Task: estimate the PBEsol result for Ti4CoAlN2 (space group P-6m2) (-1.5% uniaxial strain along [0001]).
Answer: V/N 12.0 Å³/atom

Task: estimate the PBEsol result for monoclinic GeSi₃C (space group Cm, no. 8) (+3% biaxial strain in the (001) plane) (remark: doubtful).
Answer: elastic strain energy 19.22 meV/atom

Q: What does LDA give for monoclinic Pd₄AuAgSn₄ (space group Pm, no. 6) (+1.5% shear strain between [100] and [010])?
A: The electronic density of states near the Fermi level (within about 0.2 eV) is 0.342 states/eV per atom, the elastic strain energy is 0.250 meV/atom and the tangential stress is 0.279 GPa.

Task: estimate the r2SCAN result for tetragonal LaLuAl₂O₆ (space group P4/mmm, no. 123) (at 5 GPa).
Answer: volume strain ε_V -2.141 %

Task: estimate the PBEsol result for orthorhombic Ca₂ScNbO₆ (space group Pmm2, no. 25) (on the lattice of Sr2ScNbO6).
Answer: calculated lowest direct band-gap energy E_dir 2.351 eV

Q: What does PET-OMat-S (machine-learned potential) give for TaCuAl10 (space group R-3) (-1% uniaxial strain along [0001])?
A: The V/N is 16.1 Å³/atom.

Task: estimate the PBE+U result for orthorhombic SnCoVO₄ (space group Imma, no. 74).
Answer: V/N 12.5 Å³/atom

Q: What does GW (G0W0@PBE) give for zinc-blende strontium monoxide (space group F4̄3m, no. 216)?
A: The calculated band gap is 3.95 eV.
Experimentally, SrO (Fm-3m) has a band gap of 5.8 eV.

Task: estimate the HSE06 result for Y3TaO7 (space group C2221).
Answer: calculated lowest direct band-gap energy E_dir 5.335 eV

Task: estimate the optB88-vdW result for TiNbMo2 (space group Fm-3m).
Answer: min. optical phonon freq. at Γ (imag. as negative) 175.6 1/cm

Q: What does PET-OMAD-S (machine-learned potential) give for ScAl3C3 (space group P63/mmc)?
A: The min. optical phonon freq. at Γ (imag. as negative) is 83.66 1/cm.

Task: estimate the r2SCAN result for galena (lead sulphide).
Answer: V/N 26.4 Å³/atom
In the lab, it shows a volume of 26.06 Å³/atom (250 K, diffraction).

Q: What does PBEsol give for tetragonal BaMn₂P₂ (space group I4/mmm, no. 139)?
A: The V/N is 17.7 Å³/atom.

Q: What does PET-OMAD-S (machine-learned potential) give for rhombohedral InBN₂ (space group R3m, no. 160) (at 5 GPa)?
A: The V/N is 10.2 Å³/atom.

Q: What does PBEsol give for tetragonal Sr₂TiNbO₆ (space group P4/mmm, no. 123) (+0.8% uniaxial strain along [110])?
A: The calculated band gap is 0.00 eV.

Task: estimate the SCAN result for TiGeSi2O8 (space group P3m1) (on the lattice of SnGeSi2O8).
Answer: calculated band gap 4.62 eV